Computed values

Compound & Symmetry & Case & measured & Functional & Remark & Result \\
\hline
Ba2 O6 Sn1 Ti1 & Fm-3m, No. 225 & substitutional Se impurity at the O site (Se$_\text{O}$), 1 out of 24 & - & HSE & - & calculated max. energy gap near E$_{F}$ 3.452 eV; calculated HOMO-LUMO gap 3.452 eV \\
CuZn2Al & - & (100) film, about 9 Å thick (on the ordered crystal's own axes) & - & MS-PBEl & - & workfunction 4.42 eV \\
Ta3MoS6Se2 & Imm2 & - & - & HSE06+D3(BJ) & - & DOS within ~0.4 eV of E$_{F}$ 0.402 states/eV per atom \\
Au1 In4 Ti5(110) slab & P4/mmm, No. 123 & d$_{slab}$ = 8.3 Å & - & HSE & - & workfunction 4.17 eV \\
Hf1 Se3 & P2$_{1}$/m, No. 11 & substitutional Ce impurity at the Hf site (Ce$_\text{Hf}$), 1 out of 8 & - & HSE06+D3(BJ) & doubtful: it includes the strain energy of another functional's geometry & substitution energy E$_{sub}$ -0.62 eV \\
O2 Sn1 & C2/m, No. 12 & - & O2 Sn1 (tetragonal, P42/mnm): formation enthalpy -577.63 kJ/mol (298 K) & LAK & doubtful: it includes the strain energy of another functional's geometry & formation energy -1.97 eV atom⁻¹ \\
Ag1 Cu7 & Fmmm, No. 69 & substitutional Zn impurity at the Ag site (Zn$_\text{Ag}$), 1 out of 4 & - & vdW-DF2 & - & DOS within ~0.4 eV of E$_{F}$ 0.308 states/eV per atom \\
ilmenite-type LiNbO$_{3}$ & R-3, No. 148 & - & a = 5.212, c = 14.356 Å (powder, Powder X-ray Rietveld refinement); LiNbO3 (ilmenite, R3c): density 4.628 g/cm³ (single crystal) & GGA-PBEsol & - & unit-cell parameter a 5.193 Å; cell length c 14.16 Å; crystallographic density D$_{x}$ 4.456 g/cm^3; average nearest-neighbour interatomic distance 1.936 Å; mean Li–neighbor distance (6 nearest neighbors) 2.185 Å \\
F6 Ge1 Sr1(11-20) slab & R-3m, No. 166 & d$_{slab}$ = 10.7 Å & - & r2SCAN+rVV10 & doubtful: it includes the strain energy of another functional's geometry & surface energy σ 0.41 J/m^2 \\
Sb3 Sn1 Te4 Y8 & R-3m, No. 166 & neutral Sb vacancy (V$_\text{Sb}$), pure-element reservoirs, 32-atom supercell & - & r2SCAN+SOC & doubtful: it includes the strain energy of another functional's geometry & formation enthalpy 4.01 eV \\
O3 Te1 & - & 2D sheet & - & r²SCAN & - & E$_{vac}$ − E$_{CBM}$ 6.27 eV \\
Hg1 S1 Se1 Zn1(010) slab & Pm, No. 6 & d$_{slab}$ = 18.1 Å & - & HSE & - & VBM depth below vacuum 6.05 eV \\
La6AlSb2 & - & (10-10) film, about 7 Å thick (on the ordered crystal's own axes), with Lu for the outermost La & - & GGA-PBEsol & - & workfunction 3.21 eV \\
InSbS2Se & P21/m & sheet, 2 layers & - & TM & - & E$_{vac}$ − E$_{CBM}$ 4.19 eV \\
Sc3 Si2 & P4/mbm, No. 127 & substitutional Al impurity at the Si site (Al$_\text{Si}$), 1 out of 12 & - & PET-OMat-S (machine-learned potential) & - & substitution energy E$_{sub}$ 1.07 eV \\
Cd6 Se5 Te1 & Pm, No. 6 & substitutional Ga impurity at the Cd site (Ga$_\text{Cd}$) (site 5 of 6), 1 out of 12 & - & SevenNet-l3i5+D3(BJ) (machine-learned potential) & - & substitution energy E$_{sub}$ 0.05 eV \\